DFT results

crystal	space group	case	measured	method	average volume per atom [Å^3/atom]
Nb3Rh	Fm-3m	-	Nb3Rh (Pm-3n): volume = 16.73 Å³/atom (diffraction)	HSE06	16.5
10H-SiC	P3m1	-0.5% biaxial strain in the (10-10) plane	unstrained SiC (P3m1): volume = 10.34 Å³/atom (diffraction)	MEAM (force field)	10.3